First-principles data

| compound | space group | case | method | remark | result | experimental value |
|---|---|---|---|---|---|---|
| C2Nb2Ta | Immm, #71 | at the lattice parameters of ZrNb2C2 | r²SCAN | - | electrical resistivity at 300 K 39.6 μΩ-cm | - |
| AgRbS | P63/mmc, #194 | - | GW (G0W0 from HSE06) | - | calculated band gap Eg 1.59 eV | - |
| HfIr2Si2 | I4/mmm, #139 | - | HSE | - | DOS near EF (about ±0.2 eV) 0.266 states/eV per atom; Voigt–Reuss–Hill shear modulus 118.0 GPa; Young's modulus E in the Hill approximation 304.0 GPa; elastic stiffness constant C11 391.2 GPa; elastic stiffness constant C12 171.8 GPa; elastic stiffness constant C13 148.8 GPa | - |
| CdZnSSe | Pmm2 | - | GW (G0W0 from r2SCAN) | - | calculated lowest direct bandgap 2.142 eV | Cd0.5Zn0.5S0.5Se0.5 (wurtzite, P63mc): band gap = 2.43 eV (film, 300 K, optical transmission) |
| AgInTe2 | I-42m, #121 | - | GLLB-SC | - | calculated band gap Eg 1.82 eV | AgInTe2 (chalcopyrite, I-42d): band gap = 0.96 eV |
| AlPd3 | I4/mmm, #139 | - | SCAN | - | DOS near EF (about ±0.2 eV) 0.450 states/eV per atom; average Fermi velocity 5.501 10⁵ m/s | - |
| Al4SeS3 | Cm | - | rVV10 | - | E_f -0.94 eV per atom | - |
| Cr7Ir | I4/mmm, #139 | - | r²SCAN | doubtful | DOS near EF (about ±0.2 eV) 0.566 states/eV per atom; degree of spin polarisation around EF 86.68 %; largest local magnetic moment (spin contribution) 2.825 Bohr magnetons | - |